NiRhNb in Amm2, (100)-oriented surface, film 13.5 angstroms in thickness by r2SCAN meta-GGA → density of states within about 0.2 eV of the Fermi energy 0.656 states/eV per atom
La6IrCo in R-3, (10-10) surface, 7.8 Å film by r2SCAN meta-GGA → density of states within about 0.2 eV of the Fermi energy 1.199 states/eV per atom
Fe₂USi₂ in I4/mmm, (100)-oriented surface, film 3.9 angstroms in thickness by DFT (PBEsol) (remark: doubtful) → density of states within about 0.2 eV of the Fermi energy 0.711 states/eV per atom
NbTa₁₀, film with its surfaces parallel to the (001) planes, slab thickness ca. 7 Å, Miller indices {510} in the underlying cubic lattice, V substitution at the outermost Ta positions by r2SCAN meta-GGA → density of states within about 0.2 eV of the Fermi energy 0.978 states/eV per atom
Nb3C2 in R-3c by r2SCAN meta-GGA → density of states within about 0.2 eV of the Fermi energy 0.506 states/eV per atom
RhMnAs in P6₃mc by MS1 → density of states within about 0.2 eV of the Fermi energy 0.379 states/eV per atom, spin polarization around the Fermi energy 20.75 %, max. atomic spin moment m_s 3.696 μB [expt.: RhMnAs (hexagonal Fe2P-type, P-62m): ordered moment 3.55 μB (for Mn, 6 K, neutron diffraction)]
LaPtAuSi2 in P4/nmm by optB86b-vdW → density of states within about 0.2 eV of the Fermi energy 0.323 states/eV per atom
BiNi₂S in Pmma, 2D sheet, N = 2 layers by rev-vdW-DF2 → density of states within about 0.2 eV of the Fermi energy 0.585 states/eV per atom
Sn₄AgSb₅ in I4/mmm, (100)-oriented surface, film 8.5 angstroms in thickness by HSE06 hybrid DFT → density of states within about 0.2 eV of the Fermi energy 0.227 states/eV per atom
Pd6SiSb2 in P-62m, (10-10) surface, 6.0 Å film by DFT (PBEsol) → density of states within about 0.2 eV of the Fermi energy 0.481 states/eV per atom
CrRu3 in P-6m2, (11-20) surface, 5.3 Å film by r2SCAN meta-GGA → density of states within about 0.2 eV of the Fermi energy 1.058 states/eV per atom
Co₂CaSi₂N in I4/mmm, (100)-oriented surface, film 3.7 angstroms in thickness by r2SCAN meta-GGA → density of states within about 0.2 eV of the Fermi energy 0.482 states/eV per atom, max. atomic spin moment m_s 1.248 μB
ordered Mg₀.₈Zn₀.₂Cu in P4/mmm, (110)-oriented surface, film 6.5 angstroms in thickness by HSE06 hybrid DFT (remark: doubtful) → density of states within about 0.2 eV of the Fermi energy 0.268 states/eV per atom
ZrScP₂ in R3̄m, (112̄0)-oriented surface, film 3.7 angstroms in thickness by HSE06 hybrid DFT (remark: doubtful) → density of states within about 0.2 eV of the Fermi energy 0.370 states/eV per atom
Sc5Sb4S in I4/mmm, (110) surface, 8.6 Å film by r2SCAN+SOC → density of states within about 0.2 eV of the Fermi energy 0.314 states/eV per atom
Zn₂Au₂Sr in P4/nmm, (100)-oriented surface, film 4.5 angstroms in thickness by DFT-LDA (remark: doubtful: the k-mesh, or the interpolation on it, may be too coarse) → density of states within about 0.2 eV of the Fermi energy 0.337 states/eV per atom